DFT results

When zinc metasilicate (Imm2, #44) (+2.4% strain along [100], no Poisson relaxation) is calculated with rigid-ion Morse (force field), the energy relative to the unstrained structure is 5.482 meV per atom and the uniaxial tensile stress (negative in compression) is 7.716 GPa.
We ran HSE06 on Zn2LiO3 (C2/c, #15) (using the LiMn2O3 cell parameters) and found that its computed energy band gap is 0.00 eV.
When InMo2Zr2Te8 (Imm2, #44) ((001)-plane biaxial strain: -0.5%) is calculated with PBE, the D(E) averaged from about 0.4 eV below to about 0.4 eV above EF is 0.361 states/eV per atom, the spin polarisation in the vicinity of the Fermi level is -4.46 %, the max. atomic spin moment ms is 0.123 μB, the energy relative to the unstrained structure is 0.455 meV per atom and the ⟨σ∥⟩ (tension positive) is -0.393 GPa.
We ran rigid-ion Morse (force field) on titanium orthosilicate (P2, #3) and found that its polycrystalline shear modulus in the Voigt-Reuss-Hill approximation is 23.60 GPa and its isotropic Young's modulus in the Voigt–Reuss–Hill (VRH) scheme is 49.66 GPa.
When CdSrBaAs2 (P3m1, #156) is calculated with PET-MAD-S 1.6 (machine-learned potential), the mean atomic volume is 30.6 Å^3/atom.
We ran LDA on Si2N2O (Cmc21) (+3% biaxial strain in the (001) plane) and found that its lowest ω_opt(Γ) (< 0 if imaginary) is 189.8 1/cm.
We ran PBEsol on ScBi2GaO6 (R3) (-1.5% uniaxial strain along [0001], other dimensions held) and found that its energy relative to the unstrained structure is 1.695 meV per atom and its uniaxial tensile stress (negative in compression) is -2.407 GPa.
We ran LDA on PdNi3 (Fm-3m, #225) and found that its D(E) averaged from about 0.2 eV below to about 0.2 eV above EF is 1.857 states/eV per atom, its mean Fermi velocity ⟨vF⟩ is 2.097 10⁵ m/s, its spin polarisation in the vicinity of the Fermi level is -55.77 % and its max. atomic spin moment ms is 0.596 μB.
When BeGeAs2 (R3m, #160) is calculated with PBEsol, the D(E) averaged from about 0.2 eV below to about 0.2 eV above EF is 0.045 states/eV per atom.
When Fe2Ru3Ge2Si (Pbam, #55) is calculated with PBE, the computed E_CBM − E_VBM over the mesh k-points only (may exceed the true Eg, taken as 0 if below 0.1 eV) is 0.00 eV.
We ran HSE06 on Sc2YInN4 (Pmm2) and found that its computed energy band gap is 1.80 eV.
We ran rev-vdW-DF2 on La8Te (P-62m, #189) ((11-20)-plane biaxial strain: +4.5%) and found that its computed energy band gap is 0.00 eV.
When ScNbC2 (R-3m) (+1% biaxial strain in the (0001) plane) is calculated with PBE, the mean atomic volume is 11.9 Å^3/atom.
When NbTaLi2O6 (R-3, #148) is calculated with GW (G0W0 from PBE), the computed Eg (direct) is 4.186 eV.
When VNb2Ti2N5 (I4mm, #107) (+2% (100) biaxial strain, out-of-plane dimension fixed) is calculated with PET-OMat-S (machine-learned potential), the energy relative to the unstrained structure is 14.65 meV per atom and the ⟨σ∥⟩ (tension positive) is 10.97 GPa.
We ran PBE on CsSb2Se6 (Fd-3m, #227) (4.5 GPa) and found that its cell parameter a is 13.07 Å, its ρ is 5.063 g/cc, its average nearest-neighbor distance is 2.747 Å, its shortest bond length from Se to its first coordination sphere is 2.636 Å, its d_max from Se to its first coordination shell is 2.636 Å and its dilatation ΔV/V is -11.13 %.
We ran PBEsol on ZrO2 (P42/nmc) (+1% uniaxial strain along [001]) (remark: without LO-TO splitting) and found that its highest Γ-point phonon frequency is 638 1/cm. Experiment gives unstrained ZrO2 (tetragonal, P42/nmc) a highest zone-centre phonon of 648 cm⁻¹ (powder, Raman spectroscopy).
When YGdN2 (P-6m2, #187) (5 GPa) is calculated with PBEsol, the max. atomic spin moment ms is 6.768 μB.
When CdSnTe2 (R-3m, #166) (3 GPa) is calculated with PET-OMAD-S (machine-learned potential), the mean atomic volume is 27.2 Å^3/atom.
When YSc3GaN5 (R3m) is calculated with PET-OMat-S (machine-learned potential), the ΔHf is -1.49 eV/atom.
When PbSiC2 (P3m1, #156) ((0001)-plane biaxial strain: -2%) is calculated with PBE, the lattice strain perpendicular to the (0001) planes is 0.567 %.
We ran LDA on SrMg2 (P63/mmc) (remark: without LO-TO splitting) and found that its highest Γ-point phonon frequency is 250 1/cm.
When ScGa3N4 (P-6m2) (at 4.5 GPa) is calculated with PBE, the computed energy band gap is 1.11 eV.
When Ni2Ge (Pnma) (+2.25% shear strain between [010] and [001]) is calculated with PBE, the average nearest-neighbor distance is 2.384 Å, the shortest bond length from Ge to its first coordination sphere is 2.365 Å and the d_max from Ge to its first coordination shell is 2.818 Å.